First-principles data

LDA gives Sc5Ga3N8 (P2/m) a calculated width of the largest electronic gap close to E_F of 0.928 eV and a calculated energy of the lowest unoccupied state relative to the highest occupied state of 0.928 eV.
r2SCAN predicts that CaPdO3 (Cmcm) has a calculated width of the largest electronic gap close to E_F of 1.085 eV and a calculated energy of the lowest unoccupied state relative to the highest occupied state of 1.085 eV.
HSE06+D3(BJ) predicts that a neutral Li interstitial in Ge2VF8 (C2/m) (33-atom cell) (remark: doubtful) has a calculated width of the largest electronic gap close to E_F of 2.115 eV.
r2SCAN predicts that Sb_Cd in wurtz-stannite Ag2CdSiS4 (1 in every 4 substituted) has a calculated width of the largest electronic gap close to E_F of 0.721 eV and a calculated energy of the lowest unoccupied state relative to the highest occupied state of 0.721 eV. Experimentally, undoped Ag2CdSiS4 (Pmn21) has a band gap of 2.56 eV (powder, diffuse reflectance).
WC gives Tl substituting for Cd in Cu2CdSiSe4 (Pmn21) (1 in 4) a calculated width of the largest electronic gap close to E_F of 0.456 eV and a calculated energy of the lowest unoccupied state relative to the highest occupied state of 0.000 eV.
r2SCAN predicts that Ca6Sn2NF (I4/mmm) has a calculated width of the largest electronic gap close to E_F of 0.377 eV and a calculated energy of the lowest unoccupied state relative to the highest occupied state of 0.377 eV.
HSE12 predicts that Cl_S (site 1 of 2) in a sheet of TiS2I2 (1 in every 12 substituted) (remark: doubtful: the run may have ended in a false, metastable or unconverged electronic or spin state) has a calculated width of the largest electronic gap close to E_F of 2.175 eV, a calculated energy of the lowest unoccupied state relative to the highest occupied state of 2.175 eV and a highest spin magnetic moment among all atomic sites of 0.485 μB.
HSE06 predicts that a neutral Mo vacancy in Ni2Mo3O8 (P63mc) (26-atom cell) has a calculated width of the largest electronic gap close to E_F of 1.685 eV, a calculated energy of the lowest unoccupied state relative to the highest occupied state of 1.685 eV, a total magnetic moment per cell of 8 μB and a highest spin magnetic moment among all atomic sites of 1.744 μB. Measurements on undoped Ni2Mo3O8 (polar hexagonal A2Mo3O8 (kamiokite type), P63mc) find a band gap of 1.7 eV (single crystal, optical transmittance).
HSE06 gives Se substituting for P (next to 3 Al and 1 In) in InAl2P2Sb (Cm) (1 in 12) a calculated width of the largest electronic gap close to E_F of 1.609 eV and a calculated energy of the lowest unoccupied state relative to the highest occupied state of 0.000 eV.
HSE06 predicts that Pt_Cu in Cu2O (Pn-3m) (1 in every 16 substituted) has a calculated width of the largest electronic gap close to E_F of 1.181 eV and a calculated energy of the lowest unoccupied state relative to the highest occupied state of 0.000 eV. As measured, undoped Cu2O (Pn-3m) has a band gap of 2.1 eV (298 K).
B3LYP gives neutral V_Ba (10-fold site) in Ba2MnS3 (Pnma) (simulation box of 48 atoms) (remark: not the ground state) a calculated width of the largest electronic gap close to E_F of 1.816 eV, a total magnetic moment per cell of 38 μB and a highest spin magnetic moment among all atomic sites of 4.337 μB.
r2SCAN predicts that neutral V_Al (site 7 of 7) in Al7P6As (R3m) (simulation box of 56 atoms) (remark: doubtful: the moment doesn't fit the electron count, so bands are partly filled on this k-mesh) has a calculated width of the largest electronic gap close to E_F of 1.017 eV and a calculated energy of the lowest unoccupied state relative to the highest occupied state of 0.000 eV.
HSE06 gives MgCd5ZnTe7 (R3m) a calculated width of the largest electronic gap close to E_F of 1.639 eV and a calculated energy of the lowest unoccupied state relative to the highest occupied state of 1.639 eV.
HSE06 gives Ga_Pb in Na2PbI4 (Cmmm) (1 in every 4 substituted) a calculated width of the largest electronic gap close to E_F of 1.667 eV, a calculated energy of the lowest unoccupied state relative to the highest occupied state of 0.673 eV, a total magnetic moment per cell of 1 μB and a highest spin magnetic moment among all atomic sites of 0.356 μB.
mBEEF predicts that Fe_Mn in TiMnO4 (I-4m2) (1 in every 5 substituted) has a calculated width of the largest electronic gap close to E_F of 0.541 eV and a calculated energy of the lowest unoccupied state relative to the highest occupied state of 0.541 eV.
r2SCAN gives AgRhF4 (C2/c) a calculated width of the largest electronic gap close to E_F of 1.607 eV and a calculated energy of the lowest unoccupied state relative to the highest occupied state of 1.607 eV.
HSE06 gives neutral V_N (site 3 of 4) in SrMg3SnN4 (Cm) (simulation box of 27 atoms) a calculated width of the largest electronic gap close to E_F of 1.416 eV and a calculated energy of the lowest unoccupied state relative to the highest occupied state of 0.000 eV.
MS0 predicts that Na2TlAs (P21/m) has a calculated width of the largest electronic gap close to E_F of 0.337 eV and a calculated energy of the lowest unoccupied state relative to the highest occupied state of 0.337 eV.
HSE06 predicts that Ge_Ga (next to 3 As and 1 P) in Ga8PAs7 (I-42m) (1 in every 16 substituted) has a calculated width of the largest electronic gap close to E_F of 0.884 eV and a calculated energy of the lowest unoccupied state relative to the highest occupied state of 0.000 eV.
r2SCAN predicts that Zr substituting for V in FeVO4 (I-4m2) (1 in 4) (remark: doubtful: the cell isn't fully relaxed) has a calculated width of the largest electronic gap close to E_F of 1.796 eV and a calculated energy of the lowest unoccupied state relative to the highest occupied state of 0.000 eV. Measurements on undoped FeVO4 (P-1) find an optical gap of 2.1 eV.
HSE06 predicts that a neutral As vacancy (site 4 of 5) in In4Ga2PAs5 (Pmm2) (24-atom cell) has a calculated width of the largest electronic gap close to E_F of 0.397 eV and a calculated energy of the lowest unoccupied state relative to the highest occupied state of 0.000 eV.
DD-r2SCANH gives Ba2Ag2SeTeF2 (P4mm) a calculated width of the largest electronic gap close to E_F of 2.850 eV and a calculated energy of the lowest unoccupied state relative to the highest occupied state of 2.850 eV.
SOGGA11-X gives neutral V_O in Cs2OsO2F4 (C2/m) (simulation box of 36 atoms) (remark: doubtful) a calculated width of the largest electronic gap close to E_F of 3.750 eV.
HSE06 gives neutral Sn_Si (site 8 of 8) in Sn3GeSi8 (P3m1) (simulation box of 48 atoms) a calculated width of the largest electronic gap close to E_F of 0.388 eV and a calculated energy of the lowest unoccupied state relative to the highest occupied state of 0.388 eV.